Simulation summary

Formula; Space group; Case; experiment; Functional; Remark; Result
ordered Mg0.5Cd0.25Zn0.25Te; No. 8; substitutional As impurity at the Te site (As_Te) (next to 2 Cd, 1 Mg and 1 Zn), 1/16 substitution; -; DFT (PBEsol); -; "lattice constant a 16.68 Å; length of lattice vector b 4.409 Å; lattice parameter c 7.793 Å; mean distance between the dopant and its 4 nearest neighbours 2.559 Å; change in cell volume per atom -1.535 %"
MoFeIr6 intermetallic; No. 123; substitutional W impurity at the Mo site (W_Mo), 1/4 substitution; -; MS1; "not the ground state; doubtful: it includes the strain energy of another functional's geometry"; substitution energy -0.09 eV
FeCo5Pt4 intermetallic; No. 38; -; -; DFT (PBEsol); -; "average DOS within approximately ±0.4 eV of the Fermi level 1.130 states/eV per atom; electron spin polarization in an energy window around EF -50.22 %; largest local spin magnetic moment μ_spin 2.703 μ_B"
Ta4AlS8; F-43m; Br substituting for S (3-fold site), 12.5% Br; -; r2SCAN meta-GGA; -; average DOS within approximately ±0.4 eV of the Fermi level 0.149 states/eV per atom
ordered BaAg2Sn0.5Ge1.5; No. 115; neutral Ag vacancy (V_Ag) (site 2 of 3), vs. pure elements, 40 atoms/cell; -; PET-MAD-S 1.6 (machine-learned potential); -; formation energy E_f 1.08 eV
PtAu4Ag intermetallic; No. 65; neutral Pt on the Ag site (Pt_Ag), supercell of 36 atoms; -; r2SCAN meta-GGA; -; average DOS within approximately ±0.4 eV of the Fermi level 0.303 states/eV per atom
WMo3P6As2; Cm; Sn substituting for P (site 2 of 6), 1 in 18; -; HSE06 hybrid DFT; -; average DOS within approximately ±0.4 eV of the Fermi level 0.166 states/eV per atom
uranium nitride chloride; No. 129; -; -; MVS; -; largest local spin magnetic moment μ_spin 1.960 μ_B
TiIrPt2 intermetallic; No. 123; substitutional Ag impurity at the Pt site (Ag_Pt), 1/16 substitution; -; r2SCAN+rVV10; -; substitution energy 1.59 eV
zirconium carbide (Zr5C4); No. 166; -; -; DFT (PBEsol); -; V/N 14.1 Å3/atom
Ti4Fe5Al intermetallic; No. 123; neutral Fe vacancy (V_Fe) (next to 6 Fe and 8 Ti), supercell of 40 atoms; -; TM; -; average DOS within approximately ±0.4 eV of the Fermi level 0.635 states/eV per atom
yttrium zirconium oxide (Y4Zr3O12); No. 2; substitutional P impurity at the O site (P_O) (site 1 of 6), 1/24 substitution; -; MACE-MPA-0 (machine-learned potential); -; substitution energy 6.80 eV
rubidium magnesium silver telluride (RbMgAgTe2); -; (100) slab, around 9 Å in thickness; -; GAM; -; electron affinity (EA) 2.94 eV
TlInCdGeSe4; No. 23; -; -; rev-vdW-DF2; -; V/N 27.6 Å3/atom
ordered MgZr0.5Ti0.5O3; No. 99; substitutional vanadium impurity at the Ti site, 1/4 substitution; -; HSE06 hybrid DFT; -; substitution energy 1.65 eV
low-temperature orthorhombic sodium cyanide; No. 59; -; "a = 3.622, b = 5.447, c = 4.829 Å (5 K, powder diffraction, on the paper's own axes); NaCN (cubic, Fm-3m): density 1.6 g/cm³"; HSE06 hybrid DFT; -; "lattice constant a 3.638 Å; length of lattice vector b 5.502 Å; lattice parameter c 4.855 Å; mass per unit volume 1.675 g/cm3; mean distance to the closest neighbouring atom 1.606 Å; shortest interatomic contact 1.164 Å"